Simulation summary

[GGA-PBEsol] PbBi2Te4, sheet: theoretical VBM–CBM gap = 1.0 eV
[GGA-PBEsol] TiTaNb2Co8 [R3m]: theoretical VBM–CBM gap = 0.0 eV
[r²SCAN] CoNi2Cu2 [R3m], +0.75% biaxial strain in the (0001) plane: theoretical VBM–CBM gap = 0.0 eV
[optB88-vdW] ZrSn3S8 [C2/m] (remark: doubtful: the k-points may have missed a band edge, or a crossing of bands): theoretical VBM–CBM gap = 0.0 eV
[GGA-PBEsol] monoclinic Sn2Si4C5Ge [Cm]: theoretical VBM–CBM gap = 0.0 eV
[LDA] WMoN2 [P63/mmc], +3% uniaxial strain along [1-100], other dimensions held: theoretical VBM–CBM gap = 0.0 eV
[r2SCAN+D3(BJ)] orthorhombic AlB3N4 [Imm2], at p = 4 GPa: theoretical VBM–CBM gap = 2.5 eV
[HSE03] orthorhombic SiSe2 (silicon(IV) selenide) [Ibam], [001] axis strained uniaxially by -3.6%: theoretical VBM–CBM gap = 2.1 eV; vs expt.: unstrained SiSe2 (phase not stated): band gap 2.4 eV
[GGA-PBEsol] 6H-zinc monosulfide, -3% (0001) biaxial strain: theoretical VBM–CBM gap = 1.9 eV; vs expt.: unstrained ZnS (6H, P63mc): band gap 3.84 eV
[GGA-PBEsol] orthorhombic K2LiTe3 [Cmcm]: theoretical VBM–CBM gap = 0.0 eV
[GGA-PBE] rhombohedral La2NP [R-3m]: theoretical VBM–CBM gap = 0.0 eV
[HSE06@PBE] tetragonal KBaI3 [P4/mbm]: theoretical VBM–CBM gap = 4.2 eV
[rSCAN] NbSe2 (niobium(IV) selenide), two-dimensional (2D) nanosheet, +1.2% in-plane uniaxial strain perpendicular to the shortest lattice vector: theoretical VBM–CBM gap = 0.0 eV
[LDA (VWN)] rhombohedral NiPd [R-3m], at the lattice parameters of NiFe: theoretical VBM–CBM gap = 0.0 eV
[LDA] CuPt-ordered GaAlAs2, at p = 0.5 GPa: theoretical VBM–CBM gap = 0.5 eV
[HSE06@PBE] orthorhombic Al2PAs [Pmm2]: theoretical VBM–CBM gap = 2.1 eV
[RPBE] orthorhombic Ta2O5 (ditantalum pentoxide) [Cmmm]: theoretical VBM–CBM gap = 2.1 eV; vs expt.: Ta2O5 (phase not stated): band gap 4.2 eV (300 K)
[HSE] rhombohedral PbSiO3 (lead(II) metasilicate) [R32]: theoretical VBM–CBM gap = 1.7 eV
[PBE0] PbZrO2Se [P4/mmm]: theoretical VBM–CBM gap = 2.2 eV
[LDA] rhombohedral InTe (indium(II) telluride) [R3m]: theoretical VBM–CBM gap = 0.2 eV; vs expt.: InTe (I4/mcm): band gap 0.22 eV (polycrystal, optical absorption)
[HSE06@PBE] cubic Na3AsS4 (sodium tetrathioarsenate) [P-43m], at the lattice parameters of Na3TaS4: theoretical VBM–CBM gap = 3.9 eV
[rev-vdW-DF2] tetragonal Au2In [I4/mmm], at the lattice parameters of Au2Al: theoretical VBM–CBM gap = 0.0 eV
[HSE06@PBE] tetragonal KAgO [I4/mmm]: theoretical VBM–CBM gap = 3.0 eV
[GGA-PBEsol] CaBi2Pb [P4/mmm], +0.5% uniaxial strain along [100]: theoretical VBM–CBM gap = 0.0 eV
[GGA-PBE] rhombohedral Ru2Nb3N5 [R-3m], at p = 12 GPa: theoretical VBM–CBM gap = 0.0 eV
[PBE0@PBE] wurtzite tin monocarbide [P6_3mc]: theoretical VBM–CBM gap = 2.1 eV
[GGA-PBE] rhombohedral NiGa2O4 (nickel gallium oxide) [R3m], [0001] axis strained uniaxially by +2.25%: theoretical VBM–CBM gap = 0.0 eV; vs expt.: NiGa2O4 (alloy, Fd-3m): band gap 3.8 eV (film, spectroscopic ellipsometry)
[HSE] ZrNF [F-43m]: theoretical VBM–CBM gap = 4.6 eV
[GGA-PBEsol] trigonal CrWN2 [P-3m1], uniaxial ε_[0001] = +2%, ε⊥ = 0 (remark: doubtful): theoretical VBM–CBM gap = 0.0 eV
[GGA-PBEsol] Pt4GeSi3 [Pm], +0.5% biaxial strain in the (010) plane: theoretical VBM–CBM gap = 0.0 eV
[HSE03] CuAu-type copper indium disulfide, [100] axis strained uniaxially by -2%: theoretical VBM–CBM gap = 1.0 eV; vs expt.: unstrained CuInS2 (chalcopyrite): band gap 1.5 eV (direct, rounded value)
[HSE06@PBE] monoclinic Sn3GeS4 [Cm]: theoretical VBM–CBM gap = 1.0 eV; vs expt.: Ge0.25Sn0.75S (Pnma): band gap 1.27 eV (nanostructure, diffuse reflectance)